First-principles data

| compound | space group | case | method | remark | result | experimental value |
|---|---|---|---|---|---|---|
| K2Au3 | Immm | (100) surface, 4.8 Å film | PBE | - | work function Φ 3.46 eV | - |
| TiCd | P4/nmm | - | PBEsol | doubtful | Fermi-surface average of v$_F$ 3.744 10⁵ m/s | - |
| rutile MgF2 | P42/mnm | (100) surface, 11.7 Å film | PBEsol+D3 | - | ionization energy 9.24 eV | - |
| novgorodovaite (CaCH$_2$O$_3$Cl) | - | substitutional Sc on the Ca site (ScCa), 1 in 4 | vdW-DF-cx | doubtful: it includes the strain energy of another functional's geometry | substitutional energy 0.78 eV | - |
| GaAlP$_2$ | - | (11-20)-oriented film, about 8 Å thick ({110} on the underlying cubic axes) | vdW-DF | - | ionization energy 5.63 eV | - |
| HfTiSi$_4$ | Amm2 | neutral antisite Si on the Hf sublattice (SiHf), 30-atom cell, from the pure elements | rev-vdW-DF2 | doubtful: it includes the strain energy of another functional's geometry | defect formation enthalpy ΔH$_f$ 4.34 eV | - |
| Ti2GeO6 | C2 | - | PBE | - | mass density 2.704 g/cm3; average nearest-neighbour interatomic distance 1.782 Å; a-axis lattice constant 9.474 Å; lattice constant b 5.646 Å; cell parameter along the c axis 6.073 Å; conventional-cell β 91.57 deg | - |
| zirconium(IV) nitride (Zr$_3$N$_4$) | I-43d | neutral Zr vacancy (VZr), 28-atom cell | PBEsol | - | average outward movement of the atoms coordinating the defect site 0.443 Å; largest displacement magnitude among host-lattice atoms 0.800 Å | - |
| Co2Ag | P-3m1 | Au substituting for Co, 12.5% Au | PBE | - | electronic density of states near the Fermi level (within about 0.4 eV) 0.971 states/eV per atom; degree of spin polarisation around E$_F$ -66.20 %; net spin magnetisation per cell 11.88 μ_B; maximum local spin moment 1.759 μ_B | - |
| ZrTiSi$_2$ | Pmn2$_1$ | - | r2SCAN | doubtful: it includes the strain energy of another functional's geometry | E$_{form}$ -0.87 eV/atom | - |
| gamma-aluminum hydride(0 1 0) surface | - | 11.1 Å film | r2SCAN | doubtful: it includes the strain energy of another functional's geometry | specific surface energy 0.53 J m-2 | - |
| MgZnSe2 | P3m1 | (11-20) surface, 6.2 Å film | PBE0@PBE | - | calculated bandgap energy 4.10 eV | - |
| TaNbN$_2$(11-20) surface | P-6m2 | 8.9 Å film | PBEsol | - | specific surface energy 2.87 J m-2 | - |
| Al3In3P4As2 | Cm | - | PBEsol | - | hole effective mass (harmonic mean over directions) 0.252 m_0; ΔE$_{mix}$ vs. Cm In$_3$P$_2$As and Cm Al$_3$P$_2$As 13.72 meV per atom | - |
| MoO3-II | P21/m | - | vdW-DF-cx | - | mean atomic volume 12.7 Å^3/atom | MoO3 (Pnma): volume = 12.69 Å³/atom (diffraction) |
| MgZnSn2O6 | R3 | Sb substituting for Sn (site 2 of 2), 1 in 8 | PBE | doubtful | substitutional energy 1.41 eV | - |